Li2HfBr6 in P-31m, trigonal by r2SCAN+D3(BJ) -> calculated minimum direct energy gap 3.674 eV
strontium oxide in Pm-3m, cubic, under an applied pressure of 20 GPa by HSE06 -> calculated minimum direct energy gap 4.240 eV, orientationally averaged effective hole mass (harmonic average) 0.767 mₑ; vs measured: SrO (NaCl structure, Fm-3m) at ambient pressure: smallest direct gap 5.79 eV (2 K, at X)
CaSnTe2 in P4/mmm, tetragonal by LDA (remark: doubtful) -> calculated minimum direct energy gap 0.188 eV
ordered Zn0.5Hg0.5S in P21/m, monoclinic by LDA -> calculated minimum direct energy gap 0.591 eV
ordered RuSi0.5Ge0.5 in P21, monoclinic, cell parameters taken from Fe2SiGe by HSEsol -> calculated minimum direct energy gap 0.751 eV; vs measured: unstrained RuSi0.5Ge0.5 (alloy, P213): band gap 0.2 eV (electrical transport)
ordered CuAl0.25Ga0.75O2 in P1, triclinic by evGW0@PBEsol -> calculated minimum direct energy gap 1.108 eV
MgZn2Se2Te in P3m1 by r2SCAN0 -> calculated minimum direct energy gap 2.326 eV
phosphorus oxybromide in Pmn21, orthorhombic by r2SCAN+D3(BJ) -> calculated minimum direct energy gap 3.757 eV
Al7P6Sb in Cm, -0.75% uniaxial strain along [010] by HSE06 -> calculated minimum direct energy gap 1.139 eV
Ag6AsPS8 in Pm, on the lattice of Ag6AsPSe8 by LDA -> calculated minimum direct energy gap 0.387 eV
C2H6Zn in P21/c, monoclinic, under an applied pressure of 2 GPa by HSE12 -> calculated minimum direct energy gap 6.038 eV
boron monoselenide in R-3m, rhombohedral, under an applied pressure of 3 GPa by r2SCAN+D3(BJ) -> calculated minimum direct energy gap 3.060 eV
Bi7O5F11 in C2, monoclinic by HSE06 -> calculated minimum direct energy gap 5.250 eV; vs measured: band gap 4.05 eV (UV-vis diffuse reflectance)
C7H7IN2S in P-1, triclinic, under an applied pressure of 2 GPa by HSE06+D3 -> calculated minimum direct energy gap 4.046 eV, orientationally averaged effective hole mass (harmonic average) 1.829 mₑ
AgAlSTe in I212121, orthorhombic by HSE06 -> calculated minimum direct energy gap 2.050 eV, orientationally averaged effective hole mass (harmonic average) 0.508 mₑ
Cs3SO4H in P-43m, cubic, +1% uniaxial deformation along [111] by r²SCAN -> calculated minimum direct energy gap 3.442 eV
Al2SnO5 in Pnnm, orthorhombic by HSE06 -> calculated minimum direct energy gap 4.430 eV
lithium aluminum selenide in I-42d, tetragonal by HSE06 -> calculated minimum direct energy gap 3.999 eV, orientationally averaged effective hole mass (harmonic average) 0.565 mₑ; vs measured: LiAlSe2 (Pna21): band gap 3.6 eV (powder, optical band gap)
ordered PbMg0.5Zn0.5S2 in Pmm2, orthorhombic, cell parameters taken from Pb2MgSnS4 by TASK -> calculated minimum direct energy gap 1.994 eV
Ruddlesden-Popper Ba2ZrO4 in I4/mmm, tetragonal, strained +4.5% in shear between [001] and [100] by DD-RSH-CAM -> calculated minimum direct energy gap 6.029 eV
C16H4Cl4N4 in P-1, triclinic, +0.5% isotropic strain within the (010) plane by GW (G₀W₀@HSE06) -> calculated minimum direct energy gap 3.370 eV
CsO2I in C2/c, monoclinic by AM05 -> calculated minimum direct energy gap 1.599 eV
CaZn2O3 in Immm, at 20 GPa by AK13 -> calculated minimum direct energy gap 3.424 eV
tellurium in P3121, trigonal, -1.2% uniaxial deformation along [0001] by HSE06 -> calculated minimum direct energy gap 1.209 eV, strain energy 0.495 meV atom⁻¹, stress along the uniaxial loading direction (positive for tension) -0.401 GPa; vs measured: unstrained Te (P3221): band gap 0.33 eV